DFT results

formula & symmetry & method & result & measured \\
\hline
Li2CdGe & P-3m1 & DFT (r2SCAN) & volume 18.4 Å³ per atom & - \\
CsCr3Te3 & P6_3/m & the learned potential PET-OMATPES, at its own relaxed structure and not DFT's & volume in a learned potential, at its own relaxed structure 27.54 Å³ per atom; formation energy in a learned potential, at its own relaxed structures -0.489 eV per atom; energy above rivals in a learned potential, at its own relaxed structures 177 meV per atom & - \\
CdHfF6 & R-3 & r2SCAN+U & net moment 0.00 μB per atom & - \\
Tm5CuSi2 & Cmcm & DFT (r2SCAN) & density 8.62 g/cm³; energy above competing phases 40 meV/atom; states at Fermi level 0.55 per eV per atom & - \\
KEuGeS4 & P2_1 & DFT (PBE) & largest atomic moment 6.38 μB; magnetisation 0.37 T; size of the spin polarisation at Fermi level 98 %; lead of parallel spins over the best other order 2 meV per magnetic atom & - \\
ReRu2B5 & P-6m2 & DFT (r2SCAN) & centre of the filled Ru d states -3.92 eV & - \\
TiP2S6 & Fdd2 & DFT (r2SCAN) & net moment 0.00 μB per atom & - \\
NaMnCrO4 & Imma & r2SCAN+U & largest atomic moment 2.79 μB; magnetisation 0.93 T; lead of parallel spins over the best other order 7.5 meV per magnetic atom & - \\
ThSeS & P4/nmm & r2SCAN+rVV10 & bulk modulus 92 GPa & - \\
TaMoTe2Se2 & P-6m2 & r2SCAN+rVV10 & density 7.97 g/cm³; energy above competing phases 1 meV/atom; cohesive energy 4.75 eV/atom; states at Fermi level 0.36 per eV per atom & - \\
ScTaIr2 & I4/mmm & DFT (PBE) & density 15.34 g/cm³; energy above competing phases 112 meV/atom; cohesive energy 7.42 eV/atom; states at Fermi level 0.84 per eV per atom & - \\
BiMgO2Cl & P4mm & r2SCAN+rVV10 & energy of formation -2.06 eV per atom & - \\
orthorhombic zirconium(IV) nitride & - & DFT (r2SCAN) & density 6.62 g/cm³; energy above competing phases 70 meV/atom; cohesive energy 6.91 eV/atom & Zr3N4 (phase not stated): density 5.9 g/cm³ \\
CdAl2Se4 & Amm2 & HSEsol & theoretical least direct gap 1.72 eV; density 4.49 g/cm³ & CdAl2Se4 (I-4): band gap 3.07 eV (single crystal, 85 K, transmittance and reflectance); CdAl2Se4 (defect chalcopyrite, I-4): density 4.54 g/cm³ \\
Rb2CuCoBr6 & I4/mmm & hybrid DFT (HSE06) & theoretical band gap 1.49 eV & - \\
Cs2AgNbSe4 & Fddd & DFT (PBE) & volume 37.5 Å³ per atom & volume 34.89 Å³/atom (diffraction) \\